Calculated properties

Ba2HfCrO6 in P4/mmm | DFT (LDA) (remark: doubtful: it includes the strain energy of another functional's geometry) | formation energy: -3.15 eV/atom
quartz (silicon(IV) oxide) in No. 154 | WC | calculated smallest direct gap: 5.954 eV; vs observed: SiO2 (P42/mnm): optical gap 8.75 eV (single crystal, 290 K, optical absorption threshold)
Ru4LaCe in No. 216, at 16 GPa | DFT-PBE | calculated band gap: 0.00 eV
ordered TaS0.5Se1.5 in No. 156 | DFT (LDA) | density of states within about 0.2 eV of the Fermi level: 0.783 states/eV per atom